[DFT-PBEsol] Bi1 I1 O2 Zn1 (I4mm, no. 107) (remark: without LO-TO splitting): highest phonon wavenumber at q = 0 (without LO–TO splitting) = 489 cm^-1
[DFT-PBEsol] Pb2CdSnTe4 (R-3m) (remark: without LO-TO splitting): highest phonon wavenumber at q = 0 (without LO–TO splitting) = 129 cm^-1
[PET-MAD-S 1.6 (machine-learned potential)] Hf3 Nb1 Pd8 (C2/m, no. 12), in the NbV₃Pd₈ lattice (remark: without LO-TO splitting): highest phonon wavenumber at q = 0 (without LO–TO splitting) = 280 cm^-1
[DFT-HSE06] C1 N1 Ta2 V2 (P3̄m1, no. 164) (remark: without LO-TO splitting): highest phonon wavenumber at q = 0 (without LO–TO splitting) = 721 cm^-1
[SevenNet-l3i5 (machine-learned potential)] Ba2 Cl2 O2 Zn1 (C2/m, no. 12) (remark: without LO-TO splitting): highest phonon wavenumber at q = 0 (without LO–TO splitting) = 706 cm^-1
[DFT-PBEsol] CuAlS2 (P63/mmc), -1.2% uniaxial strain along [11-20] (remark: without LO-TO splitting): highest phonon wavenumber at q = 0 (without LO–TO splitting) = 502 cm^-1 [experiment: unstrained CuAlS2 (I-42d): highest zone-centre phonon 446 cm⁻¹ (single crystal, 300 K, Raman scattering)]
[PET-OMAD-S (machine-learned potential)] Ba2ScVO6 (Fm-3m) (remark: without LO-TO splitting): highest phonon wavenumber at q = 0 (without LO–TO splitting) = 743 cm^-1
[DFT-r2SCAN] Ta3Nb3As3Sb2P (C2) (remark: without LO-TO splitting): highest phonon wavenumber at q = 0 (without LO–TO splitting) = 347 cm^-1